1. triclinic InGa3Al3Sb7 (P1), neutral V_Sb (site 4 of 7), 28-atom cell, chemical potentials of the pure elements: AM05 (remark: doubtful: it includes the strain energy of another functional's geometry) defect formation enthalpy ΔH_f 2.77 eV
2. (100) tetragonal Cu8In surface (I4/mmm), 11.6 Å thick film: BEEF-vdW electronic DOS in a window of about ±0.2 eV centered on the Fermi energy 0.342 states/eV per atom
3. ZnSn4 (C2/c), neutral Ar interstitial, 30-atom cell, Sn-rich: optPBE-vdW (remark: doubtful: it includes the strain energy of another functional's geometry) defect formation enthalpy ΔH_f 2.45 eV
4. Sn4PtS9Se (Cm), sheet, 1 layer: r2SCAN+D3(BJ) average nearest-neighbor distance ⟨d_NN⟩ 2.511 angstrom, thickness t measured between outermost atomic centres 3.063 angstrom, a 3.652 angstrom, b lattice parameter 31.50 angstrom
5. tetragonal Mg4Pd5Cu (P4/mmm), Ag_Pd (next to 4 Cu, 4 Mg and 6 Pd), sublattice concentration 1/20: PET-OMAD-S (machine-learned potential) ΔE_sub 0.73 eV
6. (11-20) hexagonal Hf4AuZnN2 surface (P-6m2), 4.8 Å thick film: HSE06 hybrid DFT workfunction 3.61 eV
7. In3Al5N6P2 (P3m1), Ge substituting for Al (site 2 of 5), 1 in 15: r2SCAN meta-GGA electronic DOS in a window of about ±0.4 eV centered on the Fermi energy 0.078 states/eV per atom
8. InGaSTe (R3m), sheet, 2 layers: optB88-vdW electron effective mass m* 0.16 m₀
9. (100) monoclinic Y2IrNi surface (P21/m), 10.4 Å thick film: HSE06 hybrid DFT workfunction 2.80 eV
10. monoclinic KN2O2SF5 (P21/m), Cl_S, sublattice concentration 1/4: DFT-LDA (remark: doubtful: it includes the strain energy of another functional's geometry) ΔE_sub 7.57 eV
11. Zr6GaBi2 (P-62m): r2SCAN meta-GGA a 7.711 angstrom, lattice constant c 3.993 angstrom, mass per unit volume 8.360 g/cm^3, average nearest-neighbor distance ⟨d_NN⟩ 2.887 angstrom, closest atom–atom distance 2.716 angstrom
12. tetragonal Hf2CN (I41/amd): r2SCAN+D3(BJ)-ATM average volume per atom 12.0 Å^3/atom
13. orthorhombic Ba2Au3Si (Pmm2), Zn_Au (next to 2 Si), sublattice concentration 1/12: HISS electronic DOS in a window of about ±0.4 eV centered on the Fermi energy 0.422 states/eV per atom
14. (101) tetragonal Ru2IrSi3 surface (P4/mmm), 8.4 Å thick film: mBEEF (remark: doubtful: it includes the strain energy of another functional's geometry) surface energy σ 1.94 J/m2
15. monoclinic La4CuPdSn8 (Cm): BLYP (remark: doubtful: it includes the strain energy of another functional's geometry) enthalpy of mixing ΔH_mix from the Amm2 end members La2CuSn4 and La2PdSn4 -3.734 meV atom⁻¹
16. MgPd2Ga (P4/mmm): HSE06 hybrid DFT electronic DOS in a window of about ±0.4 eV centered on the Fermi energy 0.305 states/eV per atom
17. CoCu4, (0001)-oriented film, slab thickness ca. 10 Å, Miller indices {111} in the underlying cubic lattice, Ru substitution at the outermost Cu positions: DFT (PBEsol) average nearest-neighbor distance ⟨d_NN⟩ 2.495 angstrom, thickness t measured between outermost atomic centres 8.504 angstrom, minimum distance d_min from a substitution site to any atom in the rest of the slab 2.622 angstrom
18. Sr2Ca2Mg (I4/mmm): MACE-MPA-0 (machine-learned potential) average volume per atom 42.8 Å^3/atom
19. monoclinic MgP4 (P21/c): WC optical transition energy (median) 4.141 eV
20. tetragonal BaTiO3, Sc_Ti, sublattice concentration 1/8: HSE06 hybrid DFT calculated maximum gap around the Fermi energy 3.508 eV, calculated electronic gap between occupied and empty levels 0.000 eV; vs lab value: undoped BaTiO3 (perovskite, P4mm): band gap = 3.3 eV (approximate)
21. tetragonal CoCu3Al5 (I-4m2): r2SCAN meta-GGA electronic DOS in a window of about ±0.2 eV centered on the Fermi energy 0.379 states/eV per atom, spin polarisation of the electronic states near the Fermi level -14.89 %, maximum site-projected spin moment 1.846 μ_B
22. Sr5Pb3F (Fmmm), As substituting for Pb (9-fold site), 1 in 12: r2SCAN meta-GGA ΔE_sub -1.38 eV
23. cubic LiCu3TiTe4 (P-43m): MS-B86bl calculated band gap E_g 1.14 eV; vs lab value: band gap = 1.34 eV (powder, diffuse reflectance)
24. monoclinic C3Se2Cl4 (P21/m), neutral Cl_Se, 36-atom cell, chemical potentials of the pure elements: rVV10 defect formation enthalpy ΔH_f 0.78 eV
25. (11-20) hexagonal CaBSi surface (P-6m2), 10.6 Å thick film: r2SCAN meta-GGA electronic DOS in a window of about ±0.2 eV centered on the Fermi energy 0.384 states/eV per atom
26. (101) tetragonal CuSO4 surface (P-42c), 7.9 Å thick film: HSE06 hybrid DFT ionisation energy 9.13 eV
27. BeHgS2 (Pmn21), (010) surface, 15.3 Å film: DFT-LDA ionisation energy 5.72 eV
28. (100) tetragonal HfFe4Ge2 surface (P42/mnm), 6.9 Å thick film: r2SCAN+rVV10 (remark: doubtful: it includes the strain energy of another functional's geometry) surface energy σ 2.06 J/m2
29. monoclinic CaV2O6 (C2/m), Nb_V, sublattice concentration 1/6: WC calculated maximum gap around the Fermi energy 2.781 eV, calculated electronic gap between occupied and empty levels 2.781 eV
30. tetragonal NiCo3Al2 (P4/mmm): DFT-LDA electronic DOS in a window of about ±0.4 eV centered on the Fermi energy 1.040 states/eV per atom, spin polarisation of the electronic states near the Fermi level -43.03 %, maximum site-projected spin moment 0.816 μ_B
31. triclinic Ge2SbS3 (P-1), Se_Sb, sublattice concentration 1/6: PET-MAD-S 1.6 (machine-learned potential) (remark: doubtful: it includes the strain energy of another functional's geometry) ΔE_sub 0.57 eV
32. (100) tetragonal CaZnGa3 surface (I-4m2), 6.2 Å thick film: HSE06 hybrid DFT workfunction 3.97 eV